Compound & Space group & System & Theory & Remark & Mean atomic volume [Å³ per atom] & experimental value \\
\hline
Cs$_4$Te$_3$Se & Pm, monoclinic & - & revTPSS & - & 44 & - \\
PrLi$_2$In intermetallic & Fm$\bar{3}$m, cubic & - & SevenNet-l3i5 (machine-learned potential) & - & 22 & - \\
6H-zinc sulphide & - & -3% uniaxial strain along [11-20] & HSE06 & doubtful: the cell may not be fully relaxed & 20 & unstrained ZnS (10-layer polytype, P63mc): volume = 19.76 Å³/atom (diffraction) \\
La3Pd2Ge2 & Immm & - & r2SCAN+rVV10 & - & 25 & - \\